DFT results

* Gd2Au2GaAs (P-6m2): PBEsol ΔEf -0.86 eV atom⁻¹
* SrPbBr4 (P4/nmm), under 4 GPa pressure: r2SCAN+D3(BJ) calculated bandgap 2.57 eV
* Al7P3As2Sb2 (R3m), ε_biax = -3% in the (0001) plane: B3LYP calculated smallest direct gap 1.935 eV
* TiNbMo2N4 (Cm): PBEsol smallest first-neighbour distance of nitrogen 1.998 angstrom, distance from nitrogen to the furthest atom in its first coordination sphere 2.285 angstrom
* Cd5S4Se (I-4m2): RPBE V/N 28.2 Å^3/atom
* Tl2InI3 (Cmmm): PBEsol average electron effective mass 0.27 mₑ
* BiSeCl (Pnma): PBE+D3(BJ) ΔEf -0.72 eV atom⁻¹
* Bi4S3Se3, sheet: PBE0@PBE calculated smallest direct gap 2.461 eV
* β-cristobalite SiO2 (I-42d), +1% (001) biaxial strain, out-of-plane dimension fixed: PBE (remark: without LO-TO splitting) maximum zone-center phonon frequency (no LO-TO splitting) 1109 cm^-1; vs experiment: unstrained SiO2 (P42/mnm): highest zone-centre phonon = 966.2 cm⁻¹ (Raman)
* AlCu (Pm-3m), starting from the CsCl-type structure: PBEsol V/N 12.9 Å^3/atom; vs experiment: AlCu (C2/m): volume = 14.03 Å³/atom (diffraction)
* HfTi2VSe8 (P2/m): PBEsol V/N 21.0 Å^3/atom
* Ti2CN (Pmmn): PBE density of states within about 0.2 eV of the Fermi energy 0.285 states/eV per atom
* GaAlO3 (R3c), under 10 GPa pressure: PBEsol hole eff. mass (directional harmonic avg.) 1.476 mₑ
* Lu6ZnInC2 (P4/mmm), shear strain of +0.75% between the [001] and [110] directions: PBEsol density of states within about 0.2 eV of the Fermi energy 0.693 states/eV per atom, E(ε) − E(0) 0.228 meV atom⁻¹, stress in shear 0.468 GPa
* WSO6 (I4/mmm), at 7.5 GPa: PBEsol average electron effective mass 0.45 mₑ
* BaAl2ZrO6 (R32): mBJ calculated bandgap 3.79 eV